DFT results

At the r2SCAN+D3 level, A15 V₃Ga (remark: in its own antiferromagnetic order) shows a magnetic moment of 0.00 μB/atom.
According to r2SCAN meta-GGA, V₄O₇ (space group P-1, #2) has a magnetic moment of 0.55 μB/atom.
When CrAs (zincblende, F-43m) is measured, the saturation moment per atom is 1.5 μB (film, 300 K, epitaxial on GaAs(001), field in plane, SQUID magnetometry). According to vdW-DF3-opt2, orthorhombic CrAs (remark: in its own antiferromagnetic order) has a magnetic moment of 0.00 μB/atom.
According to LAK, TiOBr (space group Pmmn, #59) (remark: in its own antiferromagnetic order) has a magnetic moment of 0.00 μB/atom.
When Fe3O4 (Fd-3m) is measured, the saturation moment per atom is 0.586 μB (magnetite, 0 K). According to optB86b-vdW, magnetite (Fe₃O₄) (space group Fd-3m, #227) has a magnetic moment of 0.57 μB/atom.
According to vdW-DF2, perovskite GdMnO₃ (remark: in its own antiferromagnetic order) has a magnetic moment of 0.00 μB/atom.
At the PBE+D3 level, HfRh₃ (space group Pm-3m, #221) shows a magnetic moment of 0.00 μB/atom.
According to revTPSS, CuFeS2 (space group I-42d) (remark: in its own antiferromagnetic order) has a magnetic moment of 0.00 μB/atom.
As measured, CrTe2 (P-3m1) has a saturation moment per atom of 0.5667 μB. At the r2SCAN0 level, 1T-CrTe₂ (remark: in its own antiferromagnetic order) shows a magnetic moment of 0.00 μB/atom.
According to HSE06 hybrid DFT, TiB (space group Pnma) has a magnetic moment of 0.12 μB/atom.
At the r2SCAN+rVV10 level, tetragonal Mn₂B (space group I4/mcm, #140) shows a magnetic moment of 0.02 μB/atom.
According to LAK, B2 YRh has a magnetic moment of 0.00 μB/atom.
According to revPBE+D3, Ti₃SiC₂ (space group P6₃/mmc, #194) has a magnetic moment of 0.00 μB/atom.
At the optB88-vdW level, B2 LuIr (space group Pm-3m) shows a magnetic moment of 0.00 μB/atom.
Experimentally, GdIr2 (Fd-3m) has a saturation moment per atom of 2.28 μB (cubic Laves). According to rVV10, GdIr₂ (space group Fd-3m, #227) has a magnetic moment of 2.34 μB/atom.
According to SCAN, L12 ScPt₃ (space group Pm-3m, #221) has a magnetic moment of 0.00 μB/atom.